{"formula": "ZnSnI5Br", "case": "sheet", "xc": "rSCAN", "remark": "doubtful", "electron affinity (EA) [eV]": 5.18}
{"formula": "ZrSiC2", "sg": "P63mc", "case": "(10-10) surface, 5.7 Å film", "xc": "LDA", "VBM depth below vacuum [eV]": 3.31}
{"formula": "YScAlN3", "sg": "P3m1", "case": "neutral N vacancy (next to 3 Sc and 3 Y), 24-atom cell, from the pure elements", "xc": "r2SCAN", "remark": "doubtful: it includes the strain energy of another functional's geometry", "defect formation enthalpy ΔHf [eV]": 4.61}
{"formula": "PdNi (112̄0) surface", "sg": "P6̄m2", "case": "d_slab = 8.1 Å", "xc": "PBE", "total magnetic moment per atom [μ_B/atom]": 0.58}
{"formula": "SrSnN₂ (100) surface", "sg": "P4/nmm", "case": "d_slab = 6.0 Å", "xc": "PBE", "WF [eV]": 3.59}
{"formula": "B27 TiSi (010) surface", "case": "d_slab = 3.6 Å", "xc": "PBEsol", "WF [eV]": 4.34}
{"formula": "Hg₂P₃Cl (001) surface", "sg": "C2/c", "case": "d_slab = 15.0 Å", "xc": "PBE+D3(BJ)", "remark": "doubtful: it includes the strain energy of another functional's geometry", "surface formation energy [J m-2]": 0.85}
{"formula": "1T-TiS₂", "case": "Sc at the Ti position (Sc_Ti), doped with 25% scandium and biaxially strained by +3% in the (0001) plane", "xc": "PBE+D3(BJ)", "average DOS within approximately ±0.4 eV of the Fermi level [states/eV per atom]": 0.239}
{"formula": "AgTaS3", "sg": "Cmcm", "xc": "PBE", "unit cell dimension a [Å]": 3.393, "b-axis lattice constant [Å]": 14.32, "lattice parameter c [Å]": 7.778, "observed": "a = 3.376, b = 14.061, c = 7.749 Å (diffraction, on the paper's own axes)"}
{"formula": "hexagonal CdS", "case": "neutral native Cd interstitial (Cdᵢ), 36 atoms per supercell", "xc": "HSE06", "remark": "doubtful", "M_tot per cell [μ_B]": 0.000}
{"formula": "MgCd₂C₃N₆", "sg": "C2/m", "xc": "r2SCAN", "minimum interatomic distance [Å]": 1.229}
{"formula": "MgZn2O3", "sg": "P21", "case": "neutral Mg vacancy, 24-atom cell, from the pure elements", "xc": "PBE", "defect formation enthalpy ΔHf [eV]": 7.94}
{"formula": "GaB₆As", "sg": "C2", "case": "neutral O interstitial (Oᵢ), vs. pure elements, 32 atoms/cell", "xc": "PBE", "defect formation enthalpy ΔHf [eV]": -1.09}
{"formula": "HfTaSe₂Te₂", "sg": "Pm", "case": "atomically thin sheet, number of layers: 3", "xc": "PBE+D3(BJ)", "cleavage energy [J m-2]": 0.58}
{"formula": "PtNiGeSi", "sg": "Pmc2₁", "xc": "LDA", "E_form [eV/atom]": -0.48}
{"formula": "Cr₃Si", "sg": "Pm3̄n", "case": "Al at the Si position (Al_Si), sublattice concentration 1/8", "xc": "LAK", "remark": "doubtful: it includes the strain energy of another functional's geometry", "ΔE_sub [eV]": 0.96}
{"formula": "Ta3NbGe2Se2", "sg": "C2", "xc": "PBE", "mass density [g/cm^3]": 10.98, "mean nearest-neighbour distance [Å]": 2.625, "unit cell dimension a [Å]": 4.938, "b-axis lattice constant [Å]": 11.65, "lattice parameter c [Å]": 4.938, "conventional unit-cell parameter β [deg]": 92.08}
{"formula": "RuGe (110) surface", "sg": "Pm3̄m", "case": "d_slab = 8.5 Å", "xc": "r2SCAN", "mean nearest-neighbour distance [Å]": 2.558, "extent of the slab's atomic coordinates along the surface normal [Å]": 6.506, "minimum interatomic distance [Å]": 2.514}
{"formula": "CuO", "sg": "P42/mmc", "case": "N substituting for O, 1 in 16", "xc": "PBE", "average DOS within approximately ±0.4 eV of the Fermi level [states/eV per atom]": 0.553}
{"formula": "SnPtS₄ (110) surface", "sg": "Imma", "case": "d_slab = 7.6 Å", "xc": "LDA", "VBM depth below vacuum [eV]": 5.99}
{"formula": "Sc₂AlN₃ (101̄0) surface", "sg": "P3̄m1", "case": "d_slab = 8.0 Å", "xc": "PBEsol", "electron affinity (EA) [eV]": 3.16}
{"formula": "BN", "sg": "P6̄m2", "xc": "rVV10", "cell volume per atom [Å^3/atom]": 9.1, "observed": "BN (F-43m): volume 5.91 Å³/atom (diffraction)"}
{"formula": "B3 AlSb (110) surface", "case": "d_slab = 4.4 Å", "xc": "LDA", "surface formation energy [J m-2]": 0.61}
{"formula": "T′-phase La₂CuO₄", "xc": "PBEsol", "unit cell dimension a [Å]": 3.962, "lattice parameter c [Å]": 12.49, "mass density [g/cm^3]": 6.866, "mean nearest-neighbour distance [Å]": 2.194, "minimum interatomic distance [Å]": 1.981, "observed": "a = 3.814, c = 13.15 Å (tetragonal, tetragonal approximation of orthorhombic structure); La2CuO4 (Cmce): density 7.03 g/cm³ (single crystal, annealed in N2)"}
{"formula": "LuInO₃ (100) surface", "sg": "C2/m", "case": "d_slab = 5.8 Å", "xc": "PBE+D4", "calculated energy gap [eV]": 2.07}
{"formula": "Cd3SSe2", "sg": "Imm2", "case": "(100) surface, 4.3 Å film", "xc": "MACE-MPA-0 (machine-learned potential)", "surface formation energy [J m-2]": 0.22}
{"formula": "ZnSiCS (112̄0) surface", "sg": "R3m", "case": "d_slab = 9.9 Å", "xc": "PET-OMat-S (machine-learned potential)", "surface formation energy [J m-2]": 0.65}
{"formula": "P₂Te₃ (010) surface", "sg": "Pnma", "case": "d_slab = 5.8 Å", "xc": "LDA", "VBM depth below vacuum [eV]": 4.97}
{"formula": "IrSi (001) surface", "sg": "P2₁3", "case": "d_slab = 4.7 Å", "xc": "HSE06", "remark": "doubtful: the step to a band edge, which was taken from another method's bands, may not hold here", "VBM depth below vacuum [eV]": 5.12}
{"formula": "3R-WS2", "sg": "R3m", "case": "sheet, 2 layers", "xc": "rev-vdW-DF2", "remark": "doubtful", "VBM depth below vacuum [eV]": 5.41, "observed": "WS2 (R3m): ionisation energy 5.74 eV (film, 1 layer)"}
{"formula": "Cs₃CoF₆ (110) surface", "sg": "Fm3̄m", "case": "d_slab = 6.8 Å", "xc": "r2SCAN", "remark": "not the ground state", "electron affinity (EA) [eV]": 3.90}
{"formula": "W₄GeSi₇", "sg": "Amm2", "case": "Zn at the Si position (Zn_Si) (site 1 of 5), sublattice concentration 1/21", "xc": "PBEsol", "ΔE_sub [eV]": 0.94}